{"compound": "rock-salt NaCl", "space_group": "Fm-3m", "measured": "volume 22.19 Å³/atom (diffraction)", "method": "GGA-PBE", "cell volume per atom [Å3/atom]": 23.2}